## Ga4PdPt2Sr [R-3m, #166]
r2SCAN results
modulus of rigidity (G): 34.4 GPa
E-modulus: 90.9 GPa
Poisson ratio: 0.32
mass density: 9.63 g/cm³
incompressibility K: 81.2 GPa
Ranganathan–Ostoja-Starzewski anisotropy index: 2.7

## CSe3Y4 [Cmmm, #65]
r2SCAN results
modulus of rigidity (G): 58.6 GPa
E-modulus: 144 GPa
Poisson ratio: 0.23
mass density: 5.65 g/cm³
incompressibility K: 88.2 GPa
Ranganathan–Ostoja-Starzewski anisotropy index: 0.40

## As2MnV [P-3m1, #164]
r2SCAN results
modulus of rigidity (G): 57.2 GPa
E-modulus: 141 GPa
Poisson ratio: 0.24
mass density: 6.37 g/cm³
incompressibility K: 89.5 GPa
Ranganathan–Ostoja-Starzewski anisotropy index: 0.98

## PdRhW [Cmcm, #63]
r2SCAN results
modulus of rigidity (G): 116 GPa
E-modulus: 305 GPa
Poisson ratio: 0.32
mass density: 15 g/cm³
incompressibility K: 282 GPa
Ranganathan–Ostoja-Starzewski anisotropy index: 0.26

## C10H18BrNO4S [P21, #4]
r²SCAN+rVV10 results
modulus of rigidity (G): 7.9 GPa
E-modulus: 20.6 GPa
Poisson ratio: 0.31
mass density: 1.75 g/cm³
incompressibility K: 17.0 GPa
Ranganathan–Ostoja-Starzewski anisotropy index: 0.85

## Al3CoNb2 [P63/mmc, #194]
r2SCAN results
modulus of rigidity (G): 102 GPa
E-modulus: 253 GPa
Poisson ratio: 0.24
mass density: 6.10 g/cm³
incompressibility K: 163 GPa
Ranganathan–Ostoja-Starzewski anisotropy index: 0.08

## CoNi2PtSc4 [R-3m, #166]
r2SCAN results
modulus of rigidity (G): 58.0 GPa
E-modulus: 149 GPa
Poisson ratio: 0.29
mass density: 7.05 g/cm³
incompressibility K: 117 GPa
Ranganathan–Ostoja-Starzewski anisotropy index: 0.02

## Ca2Sb2Sr [P-3m1, #164]
r²SCAN+rVV10 results
modulus of rigidity (G): 18.9 GPa
E-modulus: 47.7 GPa
Poisson ratio: 0.27
mass density: 3.80 g/cm³
incompressibility K: 32.9 GPa
Ranganathan–Ostoja-Starzewski anisotropy index: 0.68

## HfIn2O5 [Pnma, #62]
r2SCAN results
modulus of rigidity (G): 63.5 GPa
E-modulus: 168 GPa
Poisson ratio: 0.33
mass density: 7.91 g/cm³
incompressibility K: 160 GPa
Ranganathan–Ostoja-Starzewski anisotropy index: 0.32

## SSn [Amm2, #38]
r²SCAN+rVV10 results
modulus of rigidity (G): 17.7 GPa
E-modulus: 43.4 GPa
Poisson ratio: 0.22
mass density: 4.88 g/cm³
incompressibility K: 23.5 GPa
Ranganathan–Ostoja-Starzewski anisotropy index: 1.5
experiment: SSn (Pnma): shear modulus 23.11 GPa (polycrystal, 97% dense, ultrasonic speeds), Young's modulus 39.6 GPa (ultrasonic pulse echo), Poisson's ratio 0.37 (ultrasonic pulse echo); SSn (alpha): bulk modulus 36.6 GPa; SSn (orthorhombic, Pnma): density 5.2 g/cm³

## Mo3V [Immm, #71]
r2SCAN results
modulus of rigidity (G): 112 GPa
E-modulus: 293 GPa
Poisson ratio: 0.31
mass density: 9.38 g/cm³
incompressibility K: 256 GPa
Ranganathan–Ostoja-Starzewski anisotropy index: 0.40

## BPt2Sc [P6222, #180]
r2SCAN results
modulus of rigidity (G): 52.7 GPa
E-modulus: 145 GPa
Poisson ratio: 0.37
mass density: 12.3 g/cm³
incompressibility K: 190 GPa
Ranganathan–Ostoja-Starzewski anisotropy index: 0.15

## C6H10CdCl4N2 [P21/c]
r²SCAN+rVV10 results
modulus of rigidity (G): 8.2 GPa
E-modulus: 22.1 GPa
Poisson ratio: 0.35
mass density: 2.19 g/cm³
incompressibility K: 24.4 GPa
Ranganathan–Ostoja-Starzewski anisotropy index: 0.75

## Ni2P4Sr [I4/mmm, #139]
r2SCAN results
modulus of rigidity (G): 49.3 GPa
E-modulus: 129 GPa
Poisson ratio: 0.31
mass density: 4.62 g/cm³
incompressibility K: 111 GPa
Ranganathan–Ostoja-Starzewski anisotropy index: 0.05

## O9Ti4V2 [Cc, #9]
r²SCAN+U results
modulus of rigidity (G): 80.0 GPa
E-modulus: 211 GPa
Poisson ratio: 0.32
mass density: 4.58 g/cm³
incompressibility K: 197 GPa
Ranganathan–Ostoja-Starzewski anisotropy index: 0.12

## Cu2MnGeSe4 [I-42m]
r2SCAN results
modulus of rigidity (G): 24.4 GPa
E-modulus: 65.0 GPa
Poisson ratio: 0.33
mass density: 5.31 g/cm³
incompressibility K: 64.6 GPa
Ranganathan–Ostoja-Starzewski anisotropy index: 0.88
experiment: Cu2MnGeSe4 (orthorhombic, Pmn21): density 5.27 g/cm³ (experimental density)